compound & space group & system & functional & remark & result & experiment \\
\hline
MgTiO₃ & #12 & - & SevenNet-0 (machine-learned potential) & without LO-TO splitting & top optical phonon 823 cm-1 & MgTiO3 (R-3): highest zone-centre phonon = 714 cm⁻¹ (powder, 293 K, Raman spectroscopy) \\
MgCdZn₄O₆ & #156 & - & GGA-PBE & - & volume 13.1 Å³/atom & - \\
ordered Sc₀.₂₅In₀.₇₅N & #156 & - & GGA-PBEsol & - & volume 15.1 Å³/atom & - \\
Sc₃Ta₂ & #156 & - & PET-OMAD-S (machine-learned potential) & without LO-TO splitting & top optical phonon 200 cm-1 & - \\
cotunnite-type SrH2 & Pnma & -3.6% biaxial strain in the (001) plane & GGA-PBE & - & mean electron mass 0.57 m_e & - \\
double perovskite Ba₂LiReO₆ & #225 & - & vdW-DF-C09 & doubtful: it includes the strain energy of another functional's geometry & energy of formation -2.74 eV/atom & - \\
Li₃In & #225 & - & GGA-PBEsol & - & density of states within about 0.2 eV of the Fermi level 0.392 states/eV per atom; mean Fermi velocity 8.546 10⁵ m/s; shear modulus (Hill average) 15.75 GPa; Young's modulus (Hill average) 39.43 GPa; elastic constant C11 34.89 GPa; elastic constant C12 22.25 GPa & - \\
β-TiBr₃ & - & +3.6% equibiaxial strain in (0001), other strain components zero & LDA & - & net moment 0.05 μB/atom & - \\
TiSnS₄ & #164 & +2.4% isotropic strain within the (0001) plane & LDA & - & volume 20.2 Å³/atom & - \\
Al3PAsSb & P3m1 & - & LDA & - & bulk modulus 70 GPa & - \\
Ga4TeSe3 & P3m1 & +2.4% uniaxial strain along [11-20] & PBE+D3(BJ) & without LO-TO splitting & top optical phonon 298 cm-1 & - \\
W₃AlC₂ & #194 & in the unit cell of Ta₃AlC₂ & GGA-PBE & - & mean distance to the nearest neighbour 2.285 Å; mean distance from the W site to its first shell of neighbours 2.180 Å & - \\
ordered In₀.₂₅Ga₀.₂₅Al₀.₅N & #25 & - & r²SCAN & - & energy of formation -0.95 eV/atom & - \\
PbGe₂SnTe₅ & #156 & P3m1-type order, 20% pairs of dissimilar atoms & vdW-DF-cx & - & density of states within about 0.4 eV of the Fermi level 0.494 states/eV per atom & - \\
Mg₂AsCl & #160 & -1.5% isotropic strain within the (0001) plane & LAK & - & energy relative to the unstrained cell 3.867 meV/atom; mean in-plane stress, positive in tension -1.532 GPa & - \\
Ga₂AlN₃ & #156 & - & MACE-MPA-0 (machine-learned potential) & - & bulk modulus 162 GPa & - \\
ordered NbAs₀.₂₅P₀.₇₅ & #8 & - & PET-OMAD-S (machine-learned potential) & - & volume 16.0 Å³/atom & - \\
LaBiAl2O6 & P42/mcm & -3% biaxial strain in the (001) plane & GGA-PBEsol & - & hole mass (harmonic mean over directions) 0.535 m_e; energy relative to the unstrained cell 23.28 meV/atom; mean in-plane stress, positive in tension -11.88 GPa & - \\
RbMnSb & #129 & +3% equibiaxial strain in (001), other strain components zero & SevenNet-0 (machine-learned potential) & - & energy relative to the unstrained cell 9.764 meV/atom; mean in-plane stress, positive in tension 1.395 GPa & - \\
Ta2O5 & Pmmn & - & LDA & doubtful: it includes the strain energy of another functional's geometry & energy of formation -3.15 eV/atom & Ta2O5 (β, orthorhombic): formation enthalpy = -2047.3 kJ/mol, or -3.0313 eV/atom \\
Sn₅Ge₆Si₃ & #160 & -1.5% isotropic strain within the (0001) plane & PET-OMat-S+D3(BJ) (machine-learned potential) & - & energy relative to the unstrained cell 4.495 meV/atom; mean in-plane stress, positive in tension -1.862 GPa & - \\
NaMgBO3 & C2/c & - & GGA-PBE & - & energy of formation -2.32 eV/atom & - \\
ordered Ba₁.₅Sr₀.₅ZrPbO₆ & #107 & - & GGA-PBEsol & - & volume 15.0 Å³/atom & - \\
ZrSb₂ & #70 & -2.25% equibiaxial strain in (100), other strain components zero & r²SCAN & - & density of states within about 0.2 eV of the Fermi level 0.580 states/eV per atom & - \\